DFT results

r²SCAN+rVV10 predicts that Rb₄Ce₃BiTe₈ (R-3m) has an electrons per atom (filled shells, Rb 4p) of 6.0, a band centre from the valence band top (filled shells, Rb 4p) of -11.63 eV, an electrons per atom (filled shells, Ce 5d) of 1.8, an electrons per atom (filled shells, Ce 4f) of 1.2, a band centre from the valence band top (filled shells, Ce 4f) of -0.16 eV and an electrons per atom (filled shells, Bi 6s) of 2.0.
r²SCAN+rVV10 predicts that La₃SiTe₂ (Immm) has a unscreened plasma energy of free electrons of 3.31 eV, a least unscreened plasma energy over polarisations of 3.21 eV, a lowest plasmon of 0.90 eV, a width of clear window above plasmon of 0.01 eV, a sunlight absorbed by an opaque piece of 65 % and a daylight through a 10 nm film of 48 %.
As measured, C8H8N2O4S2 (P-1) has a volume of 11.59 Å³/atom (143 K, diffraction). r²SCAN+rVV10 gives C₈H₈N₂O₄S₂ (P-1) a volume of 10.6 Å³ per atom.
r²SCAN gives Hf₂TiAl₃ (P6₃/mmc) a plasma frequency of 2.25 eV, a rms Fermi velocity of 2.31 ×10⁵ m/s, a resistivity times mean free path of 24.5 ×10⁻¹⁶ Ω m², a lowest plasma frequency of 1.82 eV, a highest plasma frequency of 2.44 eV and a resistivity times mean free path along best axis of 21.7 ×10⁻¹⁶ Ω m².